Simulation summary

[r²SCAN] MgBeGeO₄ (space group Pnma), temperature: 300: lattice thermal conductivity in its best direction at 300 K by the Boltzmann equation in r2SCAN = 20.20 W/(m K), mean lattice thermal conductivity with one isotope of each element at 300 K by the Boltzmann equation in r2SCAN = 17.35 W/(m K), share of the heat-carrying phonons' scattering that is by four-phonon collisions at 300 K by the Boltzmann equation in r2SCAN = 2.7 %, free path beyond which half of the heat is carried at 300 K by the Boltzmann equation in r2SCAN = 56.1 nm, lattice thermal conductivity along a at 300 K by the Boltzmann equation in r2SCAN = 10.56 W/(m K), lattice thermal conductivity along b at 300 K by the Boltzmann equation in r2SCAN = 20.20 W/(m K)
[r²SCAN] La₄BiHO₃Te (space group Pmm2), temperature: 300: lattice thermal conductivity in its best direction at 300 K by the Boltzmann equation in r2SCAN = 5.48 W/(m K), mean lattice thermal conductivity with one isotope of each element at 300 K by the Boltzmann equation in r2SCAN = 4.08 W/(m K), share of the heat-carrying phonons' scattering that is by four-phonon collisions at 300 K by the Boltzmann equation in r2SCAN = 8.0 %, free path beyond which half of the heat is carried at 300 K by the Boltzmann equation in r2SCAN = 19.5 nm, lattice thermal conductivity along a at 300 K by the Boltzmann equation in r2SCAN = 5.48 W/(m K), lattice thermal conductivity along b at 300 K by the Boltzmann equation in r2SCAN = 5.41 W/(m K)
[r²SCAN] Mg3Sb2 (space group P-3m1), temperature: 300: lattice thermal conductivity in its best direction at 300 K by the Boltzmann equation in r2SCAN = 1.40 W/(m K), mean lattice thermal conductivity with one isotope of each element at 300 K by the Boltzmann equation in r2SCAN = 1.38 W/(m K), share of the heat-carrying phonons' scattering that is by four-phonon collisions at 300 K by the Boltzmann equation in r2SCAN = 16.6 %, free path beyond which half of the heat is carried at 300 K by the Boltzmann equation in r2SCAN = 6.4 nm, lattice thermal conductivity along a at 300 K by the Boltzmann equation in r2SCAN = 1.34 W/(m K), lattice thermal conductivity along b at 300 K by the Boltzmann equation in r2SCAN = 1.34 W/(m K) [experiment: thermal conductivity = 1.55 W/(m K) (single crystal, in the basal plane, steady state below 300 K)]
[r2SCAN+rVV10] Y₃Au₃Sb₄ (space group I4̄3d), temperature: 300: lattice thermal conductivity in its best direction at 300 K by the Boltzmann equation in r2SCAN = 1.57 W/(m K), mean lattice thermal conductivity with one isotope of each element at 300 K by the Boltzmann equation in r2SCAN = 1.61 W/(m K), share of the heat-carrying phonons' scattering that is by four-phonon collisions at 300 K by the Boltzmann equation in r2SCAN = 5.0 %, free path beyond which half of the heat is carried at 300 K by the Boltzmann equation in r2SCAN = 51.0 nm, lattice thermal conductivity along a at 300 K by the Boltzmann equation in r2SCAN = 1.57 W/(m K), lattice thermal conductivity along b at 300 K by the Boltzmann equation in r2SCAN = 1.57 W/(m K)
[r²SCAN] zinc metaborate (space group I4̄), temperature: 300: lattice thermal conductivity in its best direction at 300 K by the Boltzmann equation in r2SCAN = 29.09 W/(m K), mean lattice thermal conductivity with one isotope of each element at 300 K by the Boltzmann equation in r2SCAN = 29.87 W/(m K), share of the heat-carrying phonons' scattering that is by four-phonon collisions at 300 K by the Boltzmann equation in r2SCAN = 3.6 %, free path beyond which half of the heat is carried at 300 K by the Boltzmann equation in r2SCAN = 221.8 nm, lattice thermal conductivity along a at 300 K by the Boltzmann equation in r2SCAN = 28.31 W/(m K), lattice thermal conductivity along b at 300 K by the Boltzmann equation in r2SCAN = 28.31 W/(m K)
[r²SCAN] BeSiP2 (space group I-42d), temperature: 300: lattice thermal conductivity in its best direction at 300 K by the Boltzmann equation in r2SCAN = 131.61 W/(m K), mean lattice thermal conductivity with one isotope of each element at 300 K by the Boltzmann equation in r2SCAN = 128.76 W/(m K), share of the heat-carrying phonons' scattering that is by four-phonon collisions at 300 K by the Boltzmann equation in r2SCAN = 5.1 %, free path beyond which half of the heat is carried at 300 K by the Boltzmann equation in r2SCAN = 638.2 nm, lattice thermal conductivity along a at 300 K by the Boltzmann equation in r2SCAN = 123.90 W/(m K), lattice thermal conductivity along b at 300 K by the Boltzmann equation in r2SCAN = 123.90 W/(m K)
[r2SCAN+rVV10] Mg3CdPo4 (space group I-42m): lattice thermal conductivity in its best direction at 300 K by the Boltzmann equation in r2SCAN = 3.01 W/(m K)
[r²SCAN] MgBeSiO₄ (space group Cmcm), temperature: 300: lattice thermal conductivity in its best direction at 300 K by the Boltzmann equation in r2SCAN = 49.35 W/(m K), mean lattice thermal conductivity with one isotope of each element at 300 K by the Boltzmann equation in r2SCAN = 32.82 W/(m K), share of the heat-carrying phonons' scattering that is by four-phonon collisions at 300 K by the Boltzmann equation in r2SCAN = 4.0 %, free path beyond which half of the heat is carried at 300 K by the Boltzmann equation in r2SCAN = 52.5 nm, lattice thermal conductivity along a at 300 K by the Boltzmann equation in r2SCAN = 25.95 W/(m K), lattice thermal conductivity along b at 300 K by the Boltzmann equation in r2SCAN = 20.92 W/(m K)
[r²SCAN] yttrium borate (space group R3̄c), temperature: 300: lattice thermal conductivity in its best direction at 300 K by the Boltzmann equation in r2SCAN = 6.49 W/(m K), mean lattice thermal conductivity with one isotope of each element at 300 K by the Boltzmann equation in r2SCAN = 6.57 W/(m K), share of the heat-carrying phonons' scattering that is by four-phonon collisions at 300 K by the Boltzmann equation in r2SCAN = 8.1 %, free path beyond which half of the heat is carried at 300 K by the Boltzmann equation in r2SCAN = 16.5 nm, lattice thermal conductivity along a at 300 K by the Boltzmann equation in r2SCAN = 6.49 W/(m K), lattice thermal conductivity along b at 300 K by the Boltzmann equation in r2SCAN = 6.49 W/(m K)
[r²SCAN] La₆MoO₁₂ (space group R3̄): lattice thermal conductivity in its best direction at 300 K by the Boltzmann equation in r2SCAN = 3.69 W/(m K)
[r²SCAN] Zn₂BiSb₃ (space group P2₁/c): lattice thermal conductivity in its best direction at 300 K by the Boltzmann equation in r2SCAN = 6.11 W/(m K)
[r²SCAN] Al4GeSiAs4 (space group R3m), temperature: 300: lattice thermal conductivity in its best direction at 300 K by the Boltzmann equation in r2SCAN = 83.78 W/(m K), mean lattice thermal conductivity with one isotope of each element at 300 K by the Boltzmann equation in r2SCAN = 81.30 W/(m K), share of the heat-carrying phonons' scattering that is by four-phonon collisions at 300 K by the Boltzmann equation in r2SCAN = 16.7 %, free path beyond which half of the heat is carried at 300 K by the Boltzmann equation in r2SCAN = 354.3 nm, lattice thermal conductivity along a at 300 K by the Boltzmann equation in r2SCAN = 83.78 W/(m K), lattice thermal conductivity along b at 300 K by the Boltzmann equation in r2SCAN = 83.78 W/(m K)